First-principles data

At the PBE level, TaMnP (P4/nmm) (on the lattice of VMnP) shows a net magnetic moment μ of 0.30 μ_B/atom.
At the r2SCAN level, ordered CoGe0.5Si0.5 (P4/mmm) shows a net magnetic moment μ of 0.36 μ_B/atom.
At the PBEsol level, FeMn2Ni (P4mm) (ε = +4.5% along [100], all other strain components zero) (remark: doubtful) shows a net magnetic moment μ of 0.60 μ_B/atom.
According to PBEsol, CoFeNi2 (Pmmm) (-3% equibiaxial strain in (001)) (remark: doubtful) has a net magnetic moment μ of 1.38 μ_B/atom.
According to PBEsol, BaS3V (P63/mmc) (applied [0001]–[1-100] shear of +3%) has a net magnetic moment μ of 0.14 μ_B/atom.
According to PBE, AlMn2Nb (Fm-3m) has a net magnetic moment μ of 0.50 μ_B/atom.
According to PBEsol, CuO4Rh2 (Fd-3m) has a net magnetic moment μ of 0.11 μ_B/atom.
According to PBE+U, LuMn6NaO8 (R3) has a net magnetic moment μ of 0.00 μ_B/atom.
At the TASK level, F6FeKRb2 (Fm-3m) shows a net magnetic moment μ of 0.50 μ_B/atom.
According to PW91, Fe3Sn (Pm-3m) has a net magnetic moment μ of 1.72 μ_B/atom. In the lab, Fe3Sn (P63/mmc) shows a net moment of 1.7 μB/atom (at 2 K, by SQUID magnetometry, on a single crystal).
According to LAK, CoMnNi2 (Pmm2) (-4.5% equibiaxial strain in (001)) has a net magnetic moment μ of 1.64 μ_B/atom.
According to PBE+U, RbBaMnO3 (Cmce) has a net magnetic moment μ of 0.67 μ_B/atom.